DFT results

α-Li₂O, (110)-oriented surface, slab thickness = 4.9 Å; HSE06@PBE; electron affinity 1.6 eV
LiSi₂N₃ (space group Cmc2₁), (110)-oriented surface, slab thickness = 13.8 Å; LAK; electron affinity 1.5 eV
H₄NBr (space group P4̄3m), (110)-oriented surface, slab thickness = 14.0 Å; PBE+D3; electron affinity 1.5 eV
rhombohedral Al4C3 (space group R-3m), (11-20) surface, 8.3 Å film; SCAN; electron affinity 3.8 eV
WSSe (space group R3m), atomically thin sheet, 2-layer slab; HSE06@PBE (remark: doubtful); electron affinity 4.3 eV
Fe2P-type BaCl₂, (101̄0)-oriented surface, slab thickness = 13.8 Å; PBE0@PBE; electron affinity 1.4 eV
AgBiS₂ (space group R3̄m), (112̄0)-oriented surface, slab thickness = 8.0 Å; DFT (PBEsol); electron affinity 4.0 eV
GeSiO4 (space group P-421m), (001) surface, 5.6 Å film; DFT (PBE); electron affinity 5.1 eV
TiO₂, (110) slab, around 12 Å in thickness; DFT (PBEsol); electron affinity 4.5 eV
Al₂PAs (space group Cm), (010)-oriented surface, slab thickness = 11.9 Å; DFT (PBE); electron affinity 4.4 eV
hexagonal Na₃Bi (space group P6₃/mmc), (0001)-oriented surface, slab thickness = 14.4 Å; HSE06 hybrid DFT; electron affinity 2.6 eV
NaYS2 (space group R-3m), (11-20) surface, 5.9 Å film; DFT (PBEsol); electron affinity 2.9 eV
SnGeSeTe (space group R3m), (112̄0)-oriented surface, slab thickness = 8.4 Å; HSE06@PBE; electron affinity 3.8 eV
GeSSe (space group P2/m), atomically thin sheet, 5-layer slab; r2SCAN meta-GGA; electron affinity 5.9 eV
SnSSe (space group P3m1), atomically thin sheet, 2-layer slab; HSEsol; electron affinity 5.1 eV
zinc-blende GaP, (110)-oriented surface, slab thickness = 5.8 Å; r2SCAN meta-GGA; electron affinity 4.9 eV; vs experiment: electron affinity 3.74 eV ((110) face, photoemission ionisation energy less the band gap)